| crystal | space group | system | experiment | method | result |
|---|---|---|---|---|---|
| tetragonal MnAu₄Mg₃ | I4/mmm | (001) in-plane biaxial strain of +0.75% | - | DFT (PBEsol) | length of lattice vector a 4.593 angstrom; c 12.78 angstrom; volumetric mass density 11.28 g cm⁻³; mean nearest-neighbour (NN) spacing 2.780 angstrom; shortest Au nearest-neighbour distance 2.773 angstrom; longest Au bond length in the first coordination shell 3.283 angstrom |
| Ti2SnPtS8 | P3m1 | - | - | r2SCAN+rVV10 | length of lattice vector a 3.516 angstrom; c 22.73 angstrom; volumetric mass density 4.544 g cm⁻³; mean nearest-neighbour (NN) spacing 2.452 angstrom |
| monoclinic Hf₃Ti₂S₅Se₅ | Cm | (010) in-plane biaxial strain of -2% | - | r2SCAN+D3(BJ) | length of lattice vector a 13.42 angstrom; lattice parameter b 3.632 angstrom; c 13.52 angstrom; volumetric mass density 5.982 g cm⁻³; mean nearest-neighbour (NN) spacing 2.493 angstrom; shortest Se nearest-neighbour distance 2.480 angstrom |
| hexagonal Nb₄ZnAlC₂ | P6̄m2 | - | - | DFT (r2SCAN) | length of lattice vector a 3.128 angstrom; c 13.77 angstrom; volumetric mass density 6.946 g cm⁻³; mean nearest-neighbour (NN) spacing 2.346 angstrom |
| CdPb4Se2Te3 | C2/m | at 1.5 GPa | - | DFT (r2SCAN) | length of lattice vector a 14.63 angstrom; lattice parameter b 4.453 angstrom; c 10.80 angstrom; volumetric mass density 8.087 g cm⁻³; mean nearest-neighbour (NN) spacing 2.997 angstrom; mean distance between the lead site and the 6 closest atoms 3.166 angstrom |
| K2SrPbGe2O7 | P3 | - | - | DFT (r2SCAN) | length of lattice vector a 5.793 angstrom; c 8.078 angstrom; volumetric mass density 4.459 g cm⁻³; mean nearest-neighbour (NN) spacing 1.977 angstrom |
| hexagonal BaAlBO₃F₂ | P6₃/m | - | a = 4.882, c = 9.398 Å (diffraction) | hybrid DFT (HSE06) | length of lattice vector a 4.889 angstrom; c 9.465 angstrom; volumetric mass density 4.426 g cm⁻³; mean nearest-neighbour (NN) spacing 1.728 angstrom; shortest Ba nearest-neighbour distance 2.871 angstrom; longest Ba bond length in the first coordination shell 2.948 angstrom |
| orthorhombic Ca₂CdPSb | Cmc2₁ | - | - | DFT (r2SCAN) | length of lattice vector a 4.370 angstrom; lattice parameter b 16.31 angstrom; c 7.602 angstrom; volumetric mass density 4.234 g cm⁻³; mean nearest-neighbour (NN) spacing 2.793 angstrom; shortest Ca nearest-neighbour distance 2.857 angstrom |
| rhombohedral ordered MoTe₀.₂₅S₁.₇₅ | R3m | - | - | r2SCAN+rVV10 | length of lattice vector a 6.426 angstrom; c 19.36 angstrom; volumetric mass density 5.295 g cm⁻³; mean nearest-neighbour (NN) spacing 2.431 angstrom |
| orthorhombic Mo₂IrAg₂Pt₃ | Pmm2 | ε_[001] = -2%, uniaxial | - | DFT (r2SCAN) | length of lattice vector a 2.765 angstrom; lattice parameter b 4.593 angstrom; c 9.661 angstrom; volumetric mass density 16.04 g cm⁻³; mean nearest-neighbour (NN) spacing 2.763 angstrom; shortest Pt nearest-neighbour distance 2.765 angstrom |
| 9R-barium ruthenate | R3̄m | (0001) in-plane biaxial strain of +2% | unstrained BaRuO3 (9-layer polytype, R-3m): a = 5.737, c = 21.593 Å (single crystal, 90 K, single-crystal X-ray diffraction) | DFT (r2SCAN) | length of lattice vector a 5.869 angstrom; c 21.33 angstrom; volumetric mass density 6.726 g cm⁻³; mean nearest-neighbour (NN) spacing 2.187 angstrom; shortest Ru nearest-neighbour distance 1.988 angstrom; longest Ru bond length in the first coordination shell 2.008 angstrom |
| cubic Pt₇Ni | Fm3̄m | - | - | DFT (PBEsol) | length of lattice vector a 7.753 angstrom; volumetric mass density 20.30 g cm⁻³; mean nearest-neighbour (NN) spacing 2.741 angstrom; shortest Pt nearest-neighbour distance 2.741 angstrom; longest Pt bond length in the first coordination shell 2.741 angstrom |
| orthorhombic Sc₅BiSe₄ | Immm | (001) in-plane biaxial strain of +1% | - | DFT (r2SCAN) | length of lattice vector a 3.983 angstrom; lattice parameter b 5.656 angstrom; c 19.53 angstrom; volumetric mass density 5.659 g cm⁻³; mean nearest-neighbour (NN) spacing 2.745 angstrom; shortest Bi nearest-neighbour distance 2.828 angstrom |
| tetragonal Pb₄SnSTe₄ | I4/mmm | ε_[001] = -0.8%, uniaxial | - | hybrid DFT (HSE06) | length of lattice vector a 4.537 angstrom; c 31.59 angstrom; volumetric mass density 7.608 g cm⁻³; mean nearest-neighbour (NN) spacing 3.085 angstrom; shortest Sn nearest-neighbour distance 3.099 angstrom; longest Sn bond length in the first coordination shell 3.208 angstrom |
| NbNi5 | F-43m | - | - | DFT (r2SCAN) | length of lattice vector a 6.528 angstrom; volumetric mass density 9.226 g cm⁻³; mean nearest-neighbour (NN) spacing 2.433 angstrom; shortest Nb nearest-neighbour distance 2.707 angstrom; longest Nb bond length in the first coordination shell 2.827 angstrom |
| trigonal CV₂ | P3̄m1 | (112̄0) in-plane biaxial strain of +2% | unstrained CV2 (Mo2C type, P-3m1): density 5.75 g/cm³ (x-ray); unstrained CV2 (Mo2C type, pseudohexagonal, P-3m1): a = 2.906, c = 4.597 Å | DFT (r2SCAN) | length of lattice vector a 2.913 angstrom; c 4.591 angstrom; volumetric mass density 5.691 g cm⁻³; mean nearest-neighbour (NN) spacing 2.020 angstrom; shortest C nearest-neighbour distance 2.020 angstrom; longest C bond length in the first coordination shell 2.050 angstrom |